At the GLLB-SC level, Ga₃P₂Sb (space group I4̄m2) shows a computed smallest direct gap of 0.987 eV. As measured, Ga3P2Sb (alloy, F-43m) has a band gap of 1.65 eV (film). According to hybrid DFT (HSE06), Na3GaP2O8 (space group C2/m) has a computed smallest direct gap of 6.428 eV.